First-principles data

Compound & Symmetry & Case & Functional & Remark & Result & measured \\
\hline
Ag2CdSnTe4 & I-42m & - & TM & - & heat of formation -0.10 eV per atom & - \\
Cu$_2$InGaSe$_4$ & I$\bar{4}$2m & - & SevenNet-l3i5 (machine-learned potential) & without LO-TO splitting & highest optical phonon frequency at Γ 230 cm⁻¹ & - \\
Ta2SiP & P4mm & on the lattice of W2SiP & r2SCAN & - & mean NN distance 2.535 Å; average distance from the Ta site to its 14 nearest neighbors 2.833 Å & - \\
Li$_4$Se$_3$S & P3m1 & sheared by +3.6% between the [0001] and [11$\bar{2}$0] axes & PBEsol & - & lowest zone-center optical phonon frequency (negative if imaginary) 16.35 cm⁻¹ & - \\
W$_3$Fe$_5$ & P4/mmm & - & EAM (force field) & - & lowest zone-center optical phonon frequency (negative if imaginary) 75.93 cm⁻¹ & - \\
CuPt-ordered InAlP$_2$ & - & - & r2SCAN & - & volume per atom 23.0 Å^3/atom & - \\
Nd$_2$AuZnSi$_2$ & P$\bar{6}$m2 & at p = 2 GPa & r2SCAN & - & magnetization M 1.22 μB/atom & - \\
MgGeN$_2$ & R3m & under uniaxial strain of +0.5% in the [0001] direction & r2SCAN & - & lowest zone-center optical phonon frequency (negative if imaginary) 162.1 cm⁻¹; orientation-averaged phonon thermal conductivity at room temperature 54.41 W/m-K; κ$_{ph}$(300 K) perpendicular to the c axis 61.71 W/m-K; κ$_{ph}$ ∥ c at room temperature 39.80 W/m-K; isotropic average of the lattice thermal conductivity tensor at room temperature in the absence of isotopic disorder 61.84 W/m-K & - \\
IrPdCuGa & F-43m & -1% biaxial strain in the (001) plane & HSEsol+SOC & - & electronic DOS in a window of about ±0.2 eV centered on the Fermi energy 0.241 states/eV per atom; ⟨v$_F$⟩ 7.463 10⁵ m/s; strain energy per atom 1.705 meV/atom; half-trace of the in-plane stress tensor (compression negative) -2.098 GPa & - \\
K2LaYO4 & P2/m & +2.25% shear strain between [010] and [001] & r²SCAN+D3(BJ) & without LO-TO splitting & highest optical phonon frequency at Γ 492 cm⁻¹ & - \\
Ti4GaC2Se & P-6m2 & - & LDA & - & volume per atom 13.0 Å^3/atom & - \\
PdSeO$_3$ & P2$_1$/m & -0.8% biaxial strain parallel to (001) & r²SCAN+rVV10 & - & strain energy per atom 0.271 meV/atom; half-trace of the in-plane stress tensor (compression negative) -0.319 GPa & - \\
Ti₂SSeTe₂ & P3m1, #156 & - & rVV10 & - & bulk modulus B 35 GPa & - \\
Ga$_4$In$_2$PSb$_5$ & P3m1 & +1.2% biaxial strain parallel to (11$\bar{2}$0) & MACE-MPA-0 (machine-learned potential) & - & volume per atom 30.7 Å^3/atom & - \\
Ru$_6$Zn$_2$Si$_3$Ge & I4mm & - & MACE-MPA-0 (machine-learned potential) & - & heat of formation -0.39 eV per atom & - \\
high-pressure clinoenstatite (MgSiO$_3$) & C2/c & -2.25% biaxial strain in (001), no Poisson relaxation & HSE06+BSE & - & refractive index n at 589 nm with electron-hole interaction 1.721 & unstrained MgSiO3 (clinoenstatite, P21/c): refractive index 1.654 (at 589 nm) \\
YInS$_3$ & Cmc2$_1$ & using the ScInS$_3$ cell parameters & HSE06+D3(BJ) & - & computed band-gap energy 2.72 eV & - \\
TiIrRuSn & I$\bar{4}$m2 & - & HSE06 & without LO-TO splitting & highest optical phonon frequency at Γ 254 cm⁻¹ & - \\
MgZnO$_2$ & P4/nmm & -2% biaxial strain parallel to (001) & HSE06 & - & computed lowest direct bandgap 4.854 eV & MgZnO2 (alloy, P63mc): band gap 4.5 eV (film) \\
Ca$_5$Se$_4$Te & I4/m & -3% biaxial strain in (001), no Poisson relaxation & WC & - & strain energy per atom 21.97 meV/atom; half-trace of the in-plane stress tensor (compression negative) -4.750 GPa & - \\
WIr4Al3 & P4/mmm & - & HSE12+SOC & - & computed band-gap energy 0.00 eV & - \\
PNS & P32 & - & r²SCAN+D4 & - & heat of formation -0.19 eV per atom & - \\
TaNiSi & F$\bar{4}$3m & +2% biaxial strain in (001), no Poisson relaxation & r²SCAN+rVV10 & - & bulk resistivity × MFP, basal plane 9.706 10⁻¹⁶ Ω m²; ρλ product along [001] 9.871 10⁻¹⁶ Ω m²; strain energy per atom 16.16 meV/atom; half-trace of the in-plane stress tensor (compression negative) 8.327 GPa & - \\
TaVMoIr & F-43m & - & PBEsol & - & stiffness matrix element C44 107.1 GPa; orientationally averaged unscreened plasma frequency 4.234 eV; orientation-averaged ρλ product 9.836 10⁻¹⁶ Ω m²; ν$_H$ 0.318; longitudinal sound velocity v$_l$ (polycrystalline) 5.389 km s⁻¹; isotropic aggregate V$_S$ 2.784 km s⁻¹ & - \\
Ti$_5$Nb$_3$ & P4/mmm & - & PBEsol & - & stiffness matrix element C33 163.3 GPa; stiffness matrix element C44 15.59 GPa; ν$_H$ 0.422; longitudinal sound velocity v$_l$ (polycrystalline) 5.055 km s⁻¹; isotropic aggregate V$_S$ 1.855 km s⁻¹; θ$_D$^el 244.7 K & - \\
MnIn & P6/mmm & under uniaxial strain of -2% in the [11$\bar{2}$0] direction & HSE06 & - & electronic DOS in a window of about ±0.2 eV centered on the Fermi energy 0.441 states/eV per atom; spin polarization near the Fermi level -26.06 %; highest spin moment of any atom 4.241 Bohr magnetons; strain energy per atom 2.489 meV/atom; uniaxial stress σ (positive in tension) -1.895 GPa & - \\
InPO$_4$ & Cmmm & sheared by +3.6% between the [010] and [100] axes & HSE06 & doubtful: two programs disagree under PBEsol & lowest zone-center optical phonon frequency (negative if imaginary) 37.39 cm⁻¹ & - \\
Ta$_4$W$_5$ & P$\bar{3}$m1 & - & PBEsol & - & lowest zone-center optical phonon frequency (negative if imaginary) 105.0 cm⁻¹; phonon-limited in-plane resistivity ρ$_{ab}$ at room temperature 4.767 micro-ohm cm; phonon-limited resistivity along the c axis at room temperature 5.884 micro-ohm cm; λ 0.237; average distance an electron travels between collisions at room temperature 16.84 nm & - \\
KCs$_4$CuO$_2$Se & P4/mmm & - & r2SCAN & - & heat of formation -1.20 eV per atom & - \\
Mg$_2$TaN$_3$ & Cmc2$_1$ & - & r2SCAN & - & volume per atom 13.2 Å^3/atom & - \\
Ti$_2$PtS$_3$Se$_3$ & P3m1 & using the Sn$_2$PtS$_3$Se$_3$ cell parameters & PBEsol & doubtful: the gap is so narrow that the bands may be crossed or inverted & computed lowest direct bandgap 0.169 eV & - \\
Cu2PbTe3 & Imm2 & - & r²SCAN+SOC & - & electronic DOS in a window of about ±0.2 eV centered on the Fermi energy 0.478 states/eV per atom & - \\